Simulation summary

## Cd2SSe (R-3m, #166)
r²SCAN results
computed band-gap energy: 0.20 eV

## Ti5C2N3 (I4/mmm, #139), -0.5% biaxial strain in the (110) plane
optB86b-vdW results
computed band-gap energy: 0.00 eV

## TiNiSi4 (Amm2, #38), at 8 GPa
LDA results
computed band-gap energy: 0.00 eV

## CaH2O2, 2D form, +1.5% biaxial strain in its plane
HSE06@PBE results
computed band-gap energy: 5.35 eV

## beta-quartz germania
r2SCAN+D3(BJ) results
computed band-gap energy: 4.08 eV
expt.: GeO2 (rutile, P42/mnm): optical gap 5.35 eV (direct-allowed transition)

## zircon-type ScPO4 (I41/amd), -1% biaxial strain in the (001) plane
HSE06 results
computed band-gap energy: 6.76 eV
expt.: unstrained ScPO4 (I41/amd): band gap 7.2 eV

## NaTiNI (R3m)
revPBE results
computed band-gap energy: 0.00 eV

## LiRuIn2 (Fm-3m, #225)
GGA-PBEsol results
computed band-gap energy: 0.00 eV

## Mo4SeTe7 (P3m1)
HSE06@PBE results
computed band-gap energy: 0.89 eV

## Al2CS (P3m1, #156), on the lattice of Ga2CS
PBE0 results
computed band-gap energy: 3.25 eV

## BaCdOSe (Cmcm, #63)
LDA results
computed band-gap energy: 0.86 eV

## Rb2AgSb (Cmcm, #63), -0.8% biaxial strain in the (100) plane
GGA-PBEsol results
computed band-gap energy: 1.21 eV

## α-germanium monosulfide, +2% biaxial strain in the (100) plane
rev-vdW-DF2 results
computed band-gap energy: 1.37 eV
expt.: unstrained GeS (orthorhombic, Pnma): band gap 1.8 eV

## In2GaAlS5O (Cm)
r²SCAN results
computed band-gap energy: 1.04 eV

## HfTi3O8 (Cmmm)
GGA-PBEsol results
computed band-gap energy: 1.96 eV

## CaMgNH (I41md, #109), +0.75% biaxial strain in the (100) plane
r2SCAN0 results
computed band-gap energy: 3.65 eV

## Zr3Se2S4 (P-1, #2)
HSE06@PBE results
computed band-gap energy: 1.61 eV

## BaB3C5 (Amm2, #38)
WC results
computed band-gap energy: 0.00 eV

## boron phosphide (Fm-3m, #225)
HSE06 results
computed band-gap energy: 0.00 eV
expt.: BP (F-43m): band gap 2.0 eV (300 K)

## ScTaAs2I2 (Pm), at 1 GPa
HSEsol results
computed band-gap energy: 0.90 eV

## WMo3Te8 (Pmm2, #25), +0.8% biaxial strain in the (010) plane
GW (G₀W₀@PBE) results
remark: doubtful: the step to a band edge, which was taken from another method's bands, may not hold here
computed band-gap energy: 0.94 eV

## NaLiTaNbO6 (R3, #146), +2% biaxial strain in the (10-10) plane
GGA-PBE results
computed band-gap energy: 3.13 eV

## YAl3O6 (R-3)
HSE03 results
computed band-gap energy: 6.48 eV

## cubic STO (Pm-3m, #221)
GW (G₀W₀@PBE) results
computed band-gap energy: 3.31 eV
expt.: band gap 3.3 eV (perovskite)